Experimentally, AgVO3 (C2/c) has a volume of 14.08 Å³/atom (diffraction). r2SCAN gives AgVO3 [R-3] an atomic volume of 11.9 Å³/atom.